Computed values

Q: What does r2SCAN+rVV10 give for monoclinic InAlNbTe<sub>5</sub> (space group #4)?
A: The calculated direct band gap is 0.15 eV.

Q: What does r2SCAN+rVV10 give for the trigonal Hg<sub>4</sub>Po<sub>3</sub>Te (10-11) surface (space group #152)?
A: The surface energy is 0.32 J/m2.

Task: estimate the G0W0 from r2SCAN result for monoclinic Mg<sub>3</sub>Al<sub>3</sub>N<sub>5</sub> (space group #14) (start: r²SCAN).
Answer: lowest direct E<sub>g</sub>^QP (G0W0 from r2SCAN) 4.02 eV and E<sub>g</sub>,dir − E<sub>g</sub> (G0W0 on r2SCAN) 0.00 eV

Q: What does r2SCAN+U give for orthorhombic Mo<sub>3</sub>O<sub>5</sub> (space group #47)?
A: The volume is 12.0 Å^3/atom.

Q: What does r2SCAN+rVV10 give for the orthorhombic Cs<sub>2</sub>MgTe<sub>2</sub> (010) surface (space group #72)?
A: The valence band maximum below the vacuum level is 3.65 eV.

Task: estimate the r2SCAN+rVV10 result for tetragonal Mg<sub>3</sub>NTe<sub>2</sub> (space group #129).
Answer: magnetic moment 0.00 μB/atom

Q: What does r2SCAN+rVV10 give for triclinic LuMgTiH<sub>7</sub> (space group #2)?
A: The maximum on-site magnetic moment is 0.54 Bohr magnetons, the saturation magnetisation μ_0M_s is 0.03 T and the magnitude of the spin polarization at the Fermi level is 8 %.

Q: What does DFT (r2SCAN) give for rhombohedral GdIBr (space group #160) (remark: the magnetic order is undecided)?
A: The magnetic moment is 2.67 μB/atom.

Task: estimate the DFT (r2SCAN) result for Co2As (space group Pnma).
Answer: volume 12.1 Å^3/atom
As measured, Co2As (P-62m) has a volume of 12.40 Å³/atom (diffraction).

Q: What does hybrid DFT (HSE06) give for monoclinic MnV<sub>2</sub>O<sub>5</sub> (space group #15)?
A: The HSE06-calculated average altermagnetic (AM) splitting of opposite-spin bands is 0.068 eV.

Task: estimate the derived from G0W0 from HSE06 result for Na2HgZnBr4 (space group I-42m).
Answer: band gap increase from HSE06 to G0W0 1.75 eV

Q: What does r2SCAN+U give for monoclinic Y<sub>3</sub>TiO<sub>6</sub> (space group #12)?
A: The magnetic moment is 0.00 μB/atom.